First-principles data

Fe9Al2In10 [C2] by DFT (r2SCAN) -> V/N 17.2 Å³ per atom
CdHg<sub>3</sub>SSe<sub>3</sub> [Amm2, #38] by Stillinger-Weber (force field) -> V/N 27.3 Å³ per atom
AuMg<sub>4</sub>Pd<sub>5</sub> [P4/mmm, #123] by DFT (r2SCAN) -> V/N 15.8 Å³ per atom
Cs2AgRhF6 [Fm-3m] by SevenNet-l3i5 (machine-learned potential) -> V/N 18.4 Å³ per atom
Be<sub>3</sub>SSe<sub>2</sub> [C2/m, #12] by HSE06+D3 -> V/N 17.6 Å³ per atom
Cl<sub>2</sub>O<sub>6</sub>P<sub>2</sub>Te [P-3, #147] by rev-vdW-DF2 -> V/N 19.5 Å³ per atom
Sr2Ni3Pd3Sn [P1] by r2SCAN+rVV10 -> V/N 18.2 Å³ per atom
EuMgBi2 [Fmmm] by DFT (r2SCAN) -> V/N 30.8 Å³ per atom
Ba<sub>2</sub>H<sub>2</sub>Te [I4/mmm, #139] by DFT-PBEsol -> V/N 25.7 Å³ per atom
Sc4IrCu2In [C2/m] by DFT (r2SCAN) -> V/N 18.3 Å³ per atom
InLa<sub>5</sub>O<sub>12</sub>Sc<sub>2</sub> [P1, #1] by DFT-PBEsol -> V/N 15.5 Å³ per atom
Si5Ge3O16 [P1] by DFT (r2SCAN) -> V/N 12.1 Å³ per atom
C<sub>3</sub>Hf<sub>2</sub>V [P-3m1, #164] by DFT-PBEsol -> V/N 11.1 Å³ per atom
Cs2RuCl6 [Fm-3m] by DFT-PBEsol -> V/N 28.8 Å³ per atom
MgPd<sub>3</sub>Sr<sub>3</sub> [Cmcm, #63] by DFT (r2SCAN) -> V/N 26.2 Å³ per atom
HfIn<sub>2</sub>Rh<sub>3</sub> [Cmmm, #65] by DFT-PBEsol -> V/N 16.4 Å³ per atom
Hf<sub>2</sub>Ir<sub>2</sub>MoWZr<sub>2</sub> [P-4m2, #115] by DFT-PBEsol -> V/N 17.3 Å³ per atom
Ag<sub>4</sub>Ba<sub>3</sub>La [P4/mmm, #123] by DFT (r2SCAN) -> V/N 32.3 Å³ per atom
MgPtZn [F-43m, #216] by SevenNet-l3i5 (machine-learned potential) -> V/N 19.1 Å³ per atom
Hf2TiNi [P4/mmm] by DFT-PBEsol -> V/N 17.2 Å³ per atom
Ca<sub>5</sub>LaN<sub>4</sub> [C2/m, #12] by DFT (LDA) -> V/N 19.6 Å³ per atom
NbSi<sub>4</sub>Ti [F222, #22] by PET-OMat-S (machine-learned potential) -> V/N 14.5 Å³ per atom
Mo<sub>3</sub>Si<sub>4</sub>Ti<sub>2</sub> [P2<sub>1</sub>/c, #14] by DFT (r2SCAN) -> V/N 14.7 Å³ per atom
Hf2NbTe6 [C2/m] by r2SCAN+D3(BJ) -> V/N 30.0 Å³ per atom
Fe2Sn3Pb [Fmm2] by SevenNet-l3i5 (machine-learned potential) -> V/N 20.1 Å³ per atom
AlGe<sub>2</sub>Pt<sub>7</sub> [I4/mmm, #139] by DFT (r2SCAN) -> V/N 15.8 Å³ per atom
CoFe<sub>3</sub> [P4/nmm, #129] by SevenNet-l3i5 (machine-learned potential) -> V/N 11.8 Å³ per atom
Ba2SnTiO6 [Fm-3m] by MACE-MPA-0 (machine-learned potential) -> V/N 13.8 Å³ per atom
tantalum mononitride [I4<sub>1</sub>md, #109] by DFT (r2SCAN) -> V/N 10.8 Å³ per atom; vs expt.: TaN (P6/mmm): volume 11.28 Å³/atom (diffraction)
Ba4TeI4 [C2/m] by DFT-PBEsol -> V/N 44.0 Å³ per atom
Mg<sub>6</sub>S<sub>5</sub>SeTe<sub>2</sub>Zn<sub>2</sub> [Fmm2, #42] by DFT (r2SCAN) -> V/N 24.5 Å³ per atom
Ca2Pt2Pd2P3 [I-4m2] by DFT-PBEsol -> V/N 17.5 Å³ per atom